First-principles data

Crystal & Symmetry & System & Functional & Result & measured \\
\hline
Os2MnGa & Fm-3m & - & r2SCAN & mass density 15.68 g/cm^3; cohesive energy 5.68 eV per atom; DOS(E$_F$) 0.39 per eV per atom & - \\
SiB$_4$O$_5$N$_2$ & Imm2, orthorhombic & - & r2SCAN & net spin moment 0.00 Bohr magnetons per atom & - \\
Ag$_2$S & Cmcm, orthorhombic & - & r2SCAN+rVV10 & cell volume per atom 19.4 Å³/atom & Ag2S (P21/c): volume = 17.97 Å³/atom (diffraction) \\
EuIn$_2$ & P6/mmm, hexagonal & - & PBE & cell volume per atom 28.1 Å³/atom & EuIn2 (P63/mmc): volume = 28.11 Å³/atom (diffraction) \\
MgNi$_5$P$_3$ & Cmcm, orthorhombic & - & r2SCAN & E$_f$ -0.52 eV per atom & - \\
zinc-blende BeO & - & - & AFQMC on cohesion (against r2SCAN) & change in cohesive energy on going from DFT to auxiliary-field QMC -0.14 eV per atom & - \\
CeNi$_3$Cu$_2$ & P6/mmm, hexagonal & - & r2SCAN & net spin moment 0.00 Bohr magnetons per atom & - \\
Rb2MgZnF6 & Fm-3m & - & r2SCAN & mass density 4.57 g/cm^3; decomposition energy ΔE$_d$ (compound minus competing phases) 1 meV per atom; cohesive energy 4.17 eV per atom & - \\
Li5NI2 & Immm & - & r2SCAN+rVV10 & E$_f$ -0.94 eV per atom & - \\
As & P3m1, trigonal & - & r2SCAN+rVV10 & mass density 4.95 g/cm^3; decomposition energy ΔE$_d$ (compound minus competing phases) 110 meV per atom; cohesive energy 2.95 eV per atom; DOS(E$_F$) 0.25 per eV per atom & As (R-3m): cohesive energy = 3 eV per atom (0 K); As (grey, R-3m): density = 5.78 g/cm³ (293 K) \\
RaPtO$_3$ & P6$_3$mc, hexagonal & (11-20) facet, against: water & r2SCAN+rVV10 & ionization potential (semilocal DFT) 5.20 eV; depth of the conduction band minimum below the vacuum level in semilocal DFT 2.91 eV; CBM energy above the H⁺/H₂ level at pH 7 (non-hybrid DFT) 1.12 eV; band-edge overpotential available for oxygen evolution at pH 7 from non-hybrid DFT -0.05 eV; lesser of the H₂ and O₂ evolution margins in neutral water without hybrid-functional correction -0.05 eV & - \\
marcasite LiO2 & Pnnm & - & r2SCANh & computed smallest direct gap 1.79 eV; mass density 2.39 g/cm^3 & - \\